DFT results

- Zr3Nb3N4O6 (Amm2): GGA-PBEsol mean atomic volume 13.4 Å³ per atom
- Au4CuAg4 (I-42m): MACE-MPA-0 (machine-learned potential) mean atomic volume 18.7 Å³ per atom
- SrSnNb2O6 (R3m), at 4 GPa: SevenNet-l3i5 (machine-learned potential) mean atomic volume 13.7 Å³ per atom
- CuO (Cmce): r²SCAN mean atomic volume 10.3 Å³ per atom; vs lab value: CuO (C2/c): volume 10.11 Å³/atom (diffraction)
- La4Zn4Mg3In (Pm): PET-OMat-S (machine-learned potential) mean atomic volume 25.6 Å³ per atom
- Sc4ZrN5 (I4/m), -0.5% equibiaxial strain in (100): r²SCAN mean atomic volume 11.4 Å³ per atom
- LiBa4Bi3O12 (Im-3m), uniaxial [111] strain of -1%: MACE-MPA-0 (machine-learned potential) mean atomic volume 16.0 Å³ per atom
- GdRu2Si2 (I4/mmm): LDA+U mean atomic volume 16.1 Å³ per atom
- NiPtCuAl3 (Pmm2), P = 2.5 GPa: SG4 mean atomic volume 15.5 Å³ per atom
- Cs2ScCl5 (P4/mmm): BLYP mean atomic volume 40.5 Å³ per atom
- ScGa5B2N8 (P3m1): HSE mean atomic volume 10.4 Å³ per atom
- tetragonal zircon BiVO4 (I41/amd): LAK mean atomic volume 14.7 Å³ per atom; vs lab value: volume 14.63 Å³/atom (diffraction)
- ordered Hg0.25Zn0.75Se (I-42m): GGA-PBEsol mean atomic volume 23.9 Å³ per atom
- Nb2Co2SiGe (P-4m2): MACE-MPA-0 (machine-learned potential) mean atomic volume 15.5 Å³ per atom
- TaIr2 (Cmmm), -4.5% uniaxial strain along [100]: GGA-PBEsol mean atomic volume 14.9 Å³ per atom
- SrCu2O3 (Pmmn), +0.8% equibiaxial strain in (010): GGA-PBEsol mean atomic volume 13.2 Å³ per atom